DFT results

According to PBEsol, MnCoSn2O6 (space group R3) (biaxially strained by -1.2% in the (0001) plane) has a calculated electronic band gap of 0.00 eV.
At the rev-vdW-DF2 level, MoReTe4 (space group C2/m) (-2.4% uniaxial strain along [010]) shows a longest Re bond length in the first coordination shell of 2.972 Å and a mean transverse strain ε_trans of 1.210 %.
According to MACE-MPA-0 (machine-learned potential), Ca2ZrTiO6 (space group P4/mmm) has a K_0 of 169 GPa.
According to AM05, ordered CdS0.75Se0.25 (space group Amm2) (+3% uniaxial deformation along [010], cell otherwise fixed) has a calculated electronic band gap of 0.87 eV.
At the PBEsol level, a 2D slab of ordered W0.5Mo0.5SSe shows a directionally averaged hole effective mass (harmonic mean) of 0.514 mₑ.
According to PET-MAD-S 1.6 (machine-learned potential), Pb2SnTiS6 (space group Amm2) (under 2 GPa pressure) has a volume of 23.6 Å³ per atom.
According to GW (G₀W₀@LDA), ordered MoS1.5Se0.5 (space group P3m1) (remark: doubtful) has a calculated electronic band gap of 1.10 eV. In experiments on MoS1.5Se0.5 (alloy, P63/mmc), the optical gap is 1.79 eV (1 layer, photoluminescence).
At the MACE-MPA-0 (machine-learned potential) level, ordered Cd0.5Zn0.5SnO3 (space group R3) (shear strain of +4.5% between the [11-20] and [0001] directions) shows a strain energy of 1.414 meV atom⁻¹ and a shear stress of 0.795 GPa.